[HSE06+BSE] 2H-SnS2 (space group P-3m1): binding energy of the lowest direct exciton = 0.323 eV
[DFT-PBEsol] MgYAuGa (space group F-43m): bulk modulus = 81 GPa
[DFT-PBEsol] CaB2TiO6 (space group R-3c): volume = 10.5 Å³ per atom
[DFT-PBEsol] infinite-layer SrCuO2, uniaxial strain ∥ [100]: +2.25%: volume = 13.1 Å³ per atom
[DFT-PBEsol] Zn2CdHgS3Se (space group Amm2): volume = 22.7 Å³ per atom
[HSE12s] Y2PdAg (space group P4/mmm): computed band gap = 0.00 eV
[DFT-HSE06] LiHfPtAl (space group F-43m): computed smallest direct gap = 2.590 eV, hole mass (harmonic mean over directions) = 0.663 m_e, shear modulus (Hill average) = 91.25 GPa, Young's modulus (Hill average) = 227.6 GPa, elastic constant C11 = 229.6 GPa, elastic constant C12 = 110.1 GPa
[DFT-PBEsol] Ti3AlN4 (space group Pm-3m): longitudinal speed of sound in a polycrystal = 10.32 km/s, transverse speed of sound in a polycrystal = 6.169 km/s, elastic Debye temperature = 972.2 K
[DFT-PBEsol] Sc3InGaN5 (space group R3m): elastic constant C13 = 102.8 GPa, elastic constant C33 = 398.7 GPa, elastic constant C44 = 91.81 GPa, Poisson's ratio (Hill average) = 0.273, longitudinal speed of sound in a polycrystal = 7.806 km/s, transverse speed of sound in a polycrystal = 4.360 km/s
[HSEsol] Sc2ZrGa (space group P4/mmm): elastic Debye temperature = 400.7 K
[HISS] Y4Se3STe2 (space group C2): computed band gap = 2.65 eV
[DFT-PBEsol] ordered Ga0.4Al0.6P (space group I-4m2): volume = 20.3 Å³ per atom
[DFT (LDA)] Pt5SnP (space group P4/mmm) (remark: without LO-TO splitting): highest zone-center phonon frequency = 364 cm⁻¹
[vdW-DF2] NiWO4 (space group P2/c), +3% biaxial strain in the (100) plane (remark: not the ground state): net magnetic moment = 0.33 μB per atom
[DFT-HSE06] Zr2Ni2Sn (space group Cmmm), (010) biaxial strain, ε_∥ = +1.5%, ε_⊥ = 0: density of states within about 0.2 eV of the Fermi level = 0.469 states/eV per atom, energy relative to the unstrained cell = 7.215 meV/atom, mean in-plane stress, positive in tension = 4.165 GPa
[r²SCAN+D3(BJ)] Sb4Se3 (space group Pnma): volume = 32.9 Å³ per atom
[DFT-PBEsol] orthorhombic OsB2 (space group Pmmn), under biaxial strain of +2% in the (001) plane: density of states within about 0.2 eV of the Fermi level = 0.216 states/eV per atom, Drude plasma energy (mean over directions) = 4.393 eV, resistivity times mean free path, ρλ (mean over directions) = 15.91 10⁻¹⁶ Ω m², energy relative to the unstrained cell = 14.83 meV/atom, mean in-plane stress, positive in tension = 12.53 GPa
[rVV10] ordered WS1.25Se0.75 (space group P3m1), at 0.5 GPa: lowest optical phonon at the zone centre (negative if imaginary) = 16.64 cm⁻¹
[GAM] YZrPb (space group P4/nmm): density of states within about 0.4 eV of the Fermi level = 0.957 states/eV per atom
[r²SCAN50] PbS2 (space group Pnnm): computed smallest direct gap = 3.845 eV
[DFT-PBEsol] Na2SnCl4F2 (space group C2/m) (remark: doubtful: the cell and its end members may not have kept one structure): energy of mixing from Na2SnF6 and Na2SnCl6 in the P-31m structure = 8.495 meV/atom
[HSE03] Cu3S2 (space group R32): computed band gap = 0.00 eV
[DFT-r2SCAN] Ti2InN (space group P63/mmc): lattice constant a = 3.070 Å, lattice constant c = 14.01 Å, density = 6.519 g/cm³, mean distance to the nearest neighbour = 2.314 Å, shortest distance from In to another atom = 2.973 Å [experiment: a = 3.07, c = 13.97 Å (hexagonal), density = 6.54 g/cm³ (theoretical density from lattice parameters)]
[DFT (LDA)] Ga6P2As3Sb (space group Pmm2) (remark: doubtful: it includes the strain energy of another functional's geometry): formation energy = -0.30 eV per atom
[DFT-PBEsol] Mn2PtB2 (space group Cmmm) (remark: doubtful: it relaxed to a cell whose proportions differ from the given one's by over 8%): volume = 9.6 Å³ per atom
[optB88-vdW] HfVZnGa (space group F222): density of states within about 0.4 eV of the Fermi level = 0.728 states/eV per atom
[BEEF-vdW] Ga2AlSb3 (space group F222): density of states within about 0.4 eV of the Fermi level = 0.427 states/eV per atom
[AM05] CaCdGa3 (space group I-4m2): density of states within about 0.2 eV of the Fermi level = 0.209 states/eV per atom
[PBEsol+SOC] Mg2Co3As (space group R-3m): net magnetic moment = 0.34 μB per atom
[DFT (LDA)] MoN (space group P63/mmc), uniaxial strain ∥ [0001]: +1.5%: volume = 9.8 Å³ per atom [experiment: unstrained MoN (P63mc): volume = 10.01 Å³/atom (diffraction)]
[DFT-PBEsol] BaMnGe (space group P4/nmm), at 4 GPa: density of states within about 0.2 eV of the Fermi level = 0.845 states/eV per atom, spin polarisation near the Fermi level = -28.82 %, largest spin moment on one atom = 2.291 μB [experiment: BaMnGe (P4/nmm) at ambient pressure: ordered moment = 3.7 μB (for Mn, by neutron diffraction)]
[DFT-r2SCAN] Ir3Si (space group P4/mmm): resistivity times mean free path, ρλ (in the basal plane) = 5.435 10⁻¹⁶ Ω m², resistivity times mean free path, ρλ (along c) = 5.995 10⁻¹⁶ Ω m²